| Crystal | Symmetry | Case | Functional | Remark | Result | measured |
|---|---|---|---|---|---|---|
| TiNb3S8 | R3m | - | PBEsol+SOC | - | electronic density of states near the Fermi level (within about 0.4 eV) 0.684 states/eV per atom; maximum spin magnetic moment on a single atom 0.186 Bohr magnetons; maximum absolute site-resolved orbital moment m_orb 0.017 Bohr magnetons | - |
| Ga3Al2AsSb4 | R3m | ε = -2.4% along [0001], all other strain components zero | DFT-LDA | - | calculated bandgap energy 0.00 eV | - |
| Ni6In5Sn | R32 | +2.25% shear strain between [0001] and [1-100] | r²SCAN | without LO-TO splitting | ω_max(Γ) 228 1/cm | - |
| CsRbPb2STe2 | Cm | +1.8% shear deformation between [001] and [010] | GGA-PBEsol | - | E_strain 0.248 meV/atom; shear component of the stress tensor 0.106 GPa | - |
| SiSn | Imm2 | -3% [001] uniaxial strain | GGA-PBEsol | - | atomic volume 27.9 Å^3/atom | - |
| RuNiGaMg | Pmmm | - | PET-OMat-S (machine-learned potential) | - | bulk elastic modulus 143 GPa | - |
| Ag5In | C2/m | - | HSE | - | heat of formation -0.06 eV/atom | - |
| ScAlN2 | R-3m | +4.5% shear deformation between [1-100] and [11-20] | PBEsol on HSE06 bands with spin–orbit coupling | - | μ_n (directional avg., T = 300 K) 494.9 cm² V⁻¹ s⁻¹; μ_p at 300 K (isotropic average) 337.4 cm² V⁻¹ s⁻¹ | - |
| MoRhP | P-62m | - | MACE-MPA-0 (machine-learned potential) | - | bulk elastic modulus 302 GPa | - |
| lead hafnate | R-3 | - | DFT-LDA | - | calculated bandgap energy 2.88 eV | PbHfO3 (perovskite, Pbam): band gap = 3.4 eV (optical measurement) |
| CsRb5C2O6F2 | Pm | - | r²SCAN | - | lowest zone-center optical phonon frequency (negative if imaginary) -40.32 1/cm; mean clamped-ion dielectric constant 2.347; static refractive index n(0) averaged over directions 1.532 | - |
| Cd2SCl2 | P-3m1 | - | r2SCAN+D3(BJ) | - | lowest zone-center optical phonon frequency (negative if imaginary) 64.38 1/cm; isotropic average of the lattice thermal conductivity tensor at 300 K 2.466 W/m-K; κ_ph(300 K) perpendicular to the c axis 3.240 W/m-K; average κ_L at 300 K (isotopically pure) 2.480 W/m-K | - |
| Sr4Se3Te | I4/mmm | - | PET-MAD-S 1.6 (machine-learned potential) | - | heat of formation -2.30 eV/atom | - |
| TiIr2Ga | P4/mmm | - | GGA-PBEsol | - | θ_D from elastic constants 355.4 K | - |
| gallium niobate | I-4 | - | r²SCAN | - | bulk elastic modulus 29 GPa | - |
| GaBiO4 | Cmmm | +2.25% shear strain between [100] and [001] | GGA-PBEsol | doubtful | lowest zone-center optical phonon frequency (negative if imaginary) 88.19 1/cm | - |